| formula | symmetry | system | method | remark | result | measured |
|---|---|---|---|---|---|---|
| B2 GaRh | - | - | r²SCAN | - | formation energy per atom -0.73 eV per atom | formation enthalpy = -146 kJ/mol (give or take 0.024, by direct synthesis calorimetry) |
| AuTiB(0001) | P-3m1 | - | r²SCAN | - | E_vac − E_F 3.85 eV | - |
| NiAs-type PbPt | - | - | LDA | - | atomic volume 21.4 A^3/atom | volume = 21.49 Å³/atom (diffraction) |
| Ni6TaTe2(010) | Cmmm | nonmagnetic calculation | r²SCAN | - | E_vac − E_F 4.10 eV | - |
| FeCoB8 | P-4m2 | - | r²SCAN | - | maximum on-site magnetic moment 0.26 μB; magnetization 0.12 T; absolute DOS spin polarization at E_F 18 %; FM stabilisation energy against the most favourable competing order 5 meV per magnetic atom | - |
| SiS2 (silicon(IV) sulfide) | P2_1/c | - | r²SCAN+D4 | - | atomic volume 23.1 A^3/atom | SiS2 (I-42d): volume = 21.34 Å³/atom (diffraction) |
| IrZr24O47 | P1 | - | r²SCAN | - | magnetic moment per atom 0.01 Bohr magnetons per atom | - |
| tetragonal barium tin tetrafluoride | - | - | HSE | - | theoretical bandgap energy 4.42 eV | - |
| Th2CF | R-3m | - | r²SCAN+rVV10 | - | bulk modulus B_0 124 GPa | - |
| Na6O7C2 | R-3 | - | r²SCAN, harmonic | - | lowest optical phonon frequency ω_opt(Γ) in r2SCAN (< 0 if imaginary) 80 cm^-1; highest zone-centre mode frequency from r²SCAN, neglecting LO–TO splitting 1416 cm^-1; lowest wavenumber of the cell-doubling phonons calculated with r2SCAN (negative if imaginary) 8 cm^-1; r2SCAN imaginary soft-mode frequency (most negative value, 0 if none) 0 cm^-1; maximum phonon wavenumber at the r2SCAN level 1481 cm^-1; first moment of the normalized r2SCAN phonon density of states 418 cm^-1 | - |
| Hf2N2Po | Immm | - | r²SCAN | - | bulk modulus B_0 117 GPa | - |
| W10Ge10Si9 | I4/mmm | (001) surface | r²SCAN | - | specific surface energy 1.12 J/m² | - |
| Cu8Si | I4/mmm | - | r²SCAN | - | magnetic moment per atom 0.00 Bohr magnetons per atom | - |
| Pt6TiSb | R-3m | - | r²SCAN | - | density 17.50 g/cm³; cohesion energy 5.68 eV per atom; total DOS at the Fermi energy 0.597 per eV per atom | - |
| FeNi2 | Cmcm | - | r²SCAN | - | magnetic moment per atom 1.42 Bohr magnetons per atom | FeNi2 (alloy, Fm-3m): saturation moment per atom = 1.444 μB (2 K, SQUID) |
| Ta7N9 | C2/m | - | the RPA on the rivals' mixture (on r²SCAN's orbitals) | - | ΔE_RPA relative to the competing phase mixture 38 meV per atom | - |
| Al2Cu3Ba | Cmmm | - | r²SCAN | - | atomic volume 18.5 A^3/atom | - |
| ZrLa2S5 | Pnma | - | r²SCAN+rVV10 | - | density 5.02 g/cm³; energy relative to the most stable decomposition products -71 meV per atom; cohesion energy 6.06 eV per atom | density = 5.065 g/cm³ (X-ray) |
| GaTaO4 (gallium orthotantalate) | I4_1md | - | HSEsol | - | theoretical minimum direct band gap 4.02 eV; density 8.20 g/cm³; energy relative to the most stable decomposition products 41 meV per atom | - |
| FeCu2S3 | Imm2 | - | r²SCAN | - | density 4.34 g/cm³; energy relative to the most stable decomposition products 19 meV per atom; cohesion energy 3.99 eV per atom; total DOS at the Fermi energy 0.66 per eV per atom | - |
| Pb2La2O7 | Fd-3m | - | r²SCAN+rVV10 | - | formation energy per atom -2.38 eV per atom | - |
| Zr3ScN3 | Pm-3m | - | r²SCAN | the magnetic order is undecided | magnetic moment per atom 0.09 Bohr magnetons per atom | - |
| Ba3Tl2O6 | I4/mmm | - | HSE | - | theoretical minimum direct band gap 1.41 eV; theoretical electronic band gap E_g with SOC included 0.06 eV | - |
| tetragonal chalcocite (cuprous sulfide) | - | interstitial H atom (H_i) | the study of a defect (r²SCAN, against HSE06's band edges) | - | defect formation energy E_f (E_F at midgap, most favorable chemical potentials) 1.74 eV | - |